Computed values

compound  space group  case  observed  functional  remark  result
Lu2GeSiO7  Cm  Ga substituting for Si, 1 in 4  -  DFT-PBEsol  -  calculated largest eigenvalue gap in the neighborhood of the Fermi level 4.089 eV; calculated energy of the lowest unoccupied state relative to the highest occupied state 0.000 eV
cubic Sn6SiO8  F-43m  Bi on the Sn site, with 8.33% bismuth  -  r2SCAN+rVV10  doubtful: the cells may be in different spin or electronic states, so their differences needn't come from the stated change  total spin moment ms of the cell 0.333 Bohr magnetons; maximum spin magnetic moment on a single atom 0.148 Bohr magnetons
cubic Au7Zn  Fm-3m  Hg on the Zn site, 1 out of 4  -  DFT-r2SCAN  -  density of states within about 0.4 eV of the Fermi energy 0.297 states/eV per atom
ZrSe2I2  -  sheet  -  DFT-r2SCAN  -  ionization energy 6.09 eV
YAgAl  P-62m  (10-10) surface, 6.2 Å film  -  DFT-r2SCAN  -  mean NN distance 2.769 Å; distance between the top and bottom atomic planes of the slab 4.879 Å; shortest interatomic distance 2.704 Å
orthorhombic SrPdAuGa2  Cmme  neutral Pd vacancy defect, 30-site supercell, all Δμ = 0 relative to the elemental phases  -  DFT-PBEsol  -  formation energy 1.51 eV
monoclinic W2MoAl8  C2/m  Hg on the Al site (next to 7 Al and 5 W), 1 out of 24  -  SevenNet-0 (machine-learned potential)  doubtful: it relaxed to a cell whose proportions differ from the given one's by over 8%  energy of substitution 1.50 eV
L12 Ni3Al  -  Pb on the Ni site, 1 out of 24  -  DFT-r2SCAN  -  density of states within about 0.4 eV of the Fermi energy 0.617 states/eV per atom; electron spin polarization in an energy window around EF -37.58 %; total spin moment ms of the cell 4.053 Bohr magnetons; maximum spin magnetic moment on a single atom 0.378 Bohr magnetons
tetragonal La4YSe5(110) slab  I4/mmm  d_slab = 6.0 Å  -  DFT-HSE06  -  calculated band gap 0.00 eV
monoclinic Pd5Sn  C2/m  -  -  r2SCAN+SOC  -  density of states within about 0.4 eV of the Fermi energy 0.728 states/eV per atom
tetragonal CoPdP  P4/nmm  Ni on the Co site, 1 out of 8  -  OFR2  -  density of states within about 0.4 eV of the Fermi energy 0.353 states/eV per atom
Cd2ZnSe3  P3m1  (11-20) surface, 8.4 Å film  bulk Cd2ZnSe3 (alloy, P63mc): band gap = 1.99 eV (295 K, photoluminescence)  DFT-HSE06  -  calculated Eg (direct) 2.385 eV
rhombohedral Sc2Ag2C  R-3m  -  -  optB86b-vdW  -  density of states within about 0.2 eV of the Fermi energy 0.465 states/eV per atom
rhombohedral Mg2STe  R3m  -  -  DFT-HSE06  -  unit-cell parameter a 4.271 Å; unit cell dimension c 21.14 Å; theoretical density 3.107 g/cm^3; mean NN distance 2.542 Å; shortest interatomic distance 2.447 Å
Hf2PSe  R3m  -  -  PET-MAD-S 1.6 (machine-learned potential)  -  formation energy per atom -1.32 eV per atom
tetragonal CaRhSi  P4/nmm  -  -  DFT (LDA)  -  density of states within about 0.2 eV of the Fermi energy 0.483 states/eV per atom
rhombohedral Ba6Pt2PdAu  R3  Ni on the Pt site (site 1 of 2), 1 out of 6  -  DFT-PBEsol  -  density of states within about 0.4 eV of the Fermi energy 0.602 states/eV per atom
hexagonal AlIn7  P-6m2  -  -  DFT-HSE06  -  density of states within about 0.4 eV of the Fermi energy 0.409 states/eV per atom
orthorhombic Sr3PSb  Pmmn  -  -  DFT-PBEsol  -  isotropic aggregate VS 2.324 km/s; Debye characteristic temperature from elastic data 238.8 K
monoclinic Ga4SeSTe4  Cm  -  -  DFT-r2SCAN  doubtful  me* 0.31 m₀
tetragonal ScZr2Fe  P4mm  neutral Zr vacancy defect (14-fold site), periodic cell with 32 atoms  -  HISS  -  density of states within about 0.4 eV of the Fermi energy 0.560 states/eV per atom
Cr3Si  Pm-3n  Cd substituting for Cr, 1 in 24  -  MACE-MPA-0 (machine-learned potential)  -  energy of substitution 3.63 eV
trigonal Ti3NbS8  P-3m1  -  -  GFN1-xTB (tight binding)  doubtful: it relaxed to a cell whose proportions differ from the given one's by over 8%  elastic tensor component C33 83.67 GPa; elastic tensor component C44 1.52 GPa; highest zone-center phonon frequency of the computed cell 345.2 1/cm; ΔE_mix vs. P-3m1 TiS2 and P-3m1 NbS2 6.548 meV per atom; ν_VRH 0.364
tetragonal LaZrSi(100) slab  P4/nmm  d_slab = 6.4 Å  -  DFT-PBEsol  -  work function 3.36 eV
tetragonal Ti2In5  P4/mbm  Hf on the Ti site, 1 out of 8  -  DFT-PBEsol  -  energy of substitution 0.02 eV
AuCu7Sn8  P-3m1  neutral Sn vacancy (site 3 of 4), 48-atom cell  -  DFT-r2SCAN  -  mean radial displacement of the defect's first coordination shell (positive outward) 0.026 Å; displacement d_max of the most displaced host atom 0.081 Å
tetragonal MgRh2Al(110) slab  P4/mmm  d_slab = 8.5 Å  -  PET-OMAD-S (machine-learned potential)  -  E_surf 1.96 J m-2
hexagonal Ba4SrGaAl5  P-6m2  -  -  DFT (LDA)  -  density of states within about 0.4 eV of the Fermi energy 0.654 states/eV per atom
Bi2Sb2STe5  -  sheet  -  HSE06@PBE  -  ionization energy 5.30 eV
tetragonal La2Ta4SiGe3C2  I4mm  -  -  r2SCAN-L  doubtful: it includes the strain energy of another functional's geometry  ΔE_mix vs. P4/mmm LaTa2Si2C and P4/mmm LaTa2Ge2C -0.606 meV per atom
cubic Ta3Zn2N  P4132  P on the N site, 1 out of 4  -  DFT-PBEsol  -  energy of substitution 2.71 eV
orthorhombic ZrNiSi  Pnma  neutral Ni self-interstitial, periodic cell with 24 atoms  -  DFT-r2SCAN  -  displacement d_max of the most displaced host atom 0.489 Å